Calculated properties

With PBEsol, we obtain for Cd₄MgSe₄S [P1] a V/N of 27.0 Å3/atom.

With r2SCAN+D3(BJ)-ATM, we obtain for cubic AlLaO₃ a V/N of 10.8 Å3/atom. Experimentally, it has a volume of 11.08 Å³/atom (diffraction).

With optPBE-vdW, we obtain for Ag₂LaSrAs₂ [P3̄m1] a V/N of 25.1 Å3/atom.

With HSE06, we obtain for BiCu₂LiS₄ [I4̄2m] (under biaxial strain of +0.75% in the (001) plane) a V/N of 21.2 Å3/atom.

With r2SCAN, we obtain for PbHf₃O₈ [Immm] (under biaxial strain of -3% in the (001) plane) a V/N of 12.3 Å3/atom.

With TPSS, we obtain for ScCdAsSe [R3m] a V/N of 29.0 Å3/atom.

Calculations on MgGe₄O₉ [C2] with r2SCAN yield a V/N of 11.5 Å3/atom.

Calculations on Au₂CaGeS₂Se₂ [C2] with PBEsol yield a V/N of 24.1 Å3/atom.

Calculations on SnAuAg₄ [C2] (-2.4% uniaxial strain parallel to [001]) with BEEF-vdW yield a V/N of 19.4 Å3/atom.

Calculations on NiLaGe₃ [I4mm] with PET-OMAD-S (machine-learned potential) yield a V/N of 18.3 Å3/atom.

Calculations on CuNaF₂ [R3̄m] with mBEEF yield a V/N of 14.4 Å3/atom.

Calculations on RhHfBaP₂ [F222] with PBEsol yield a V/N of 21.3 Å3/atom.

With r2SCAN+D3(BJ), we obtain for ScOBr [Imma] a V/N of 20.4 Å3/atom. When ScOBr (Pmmn) is measured, the volume is 20.36 Å³/atom (293 K, diffraction).

With LDA, we obtain for Pt₂RuNb [P4/mmm] a V/N of 14.6 Å3/atom.

With MACE-MPA-0+D3(BJ) (machine-learned potential), we obtain for PtNa₂ [Fm3̄m] a V/N of 24.8 Å3/atom.

With HSE06, we obtain for purple plague (AuAl2) [Fm-3m] (-1.2% biaxial strain in the (001) plane) a V/N of 18.0 Å3/atom. As measured, unstrained AuAl2 (Fm-3m) has a volume of 18.00 Å³/atom (diffraction).

With MACE-MPA-0 (machine-learned potential), we obtain for Pb₂RbCsI₆ [Pmn2₁] a V/N of 47.5 Å3/atom.

Calculations on Rh₂RuYC [P4/mmm] with r2SCAN yield a V/N of 14.2 Å3/atom.

With HSE12s, we obtain for In₂Cu₂AuPdZr₂ [P4̄m2] a V/N of 17.6 Å3/atom.

Calculations on SnPtPd₂ [P4/mmm] with PBEsol yield a V/N of 15.8 Å3/atom.

Calculations on Al₂Mg₂Sr [I4/mmm] with PBEsol yield a V/N of 24.9 Å3/atom.

With HSE06, we obtain for YGe₂ [Fddd] a V/N of 21.7 Å3/atom.

Calculations on AlGeSi₆ [R3] with PBEsol yield a V/N of 18.7 Å3/atom.

Calculations on Ni₂YSiP [I4mm] with MACE-MPA-0 (machine-learned potential) yield a V/N of 14.7 Å3/atom.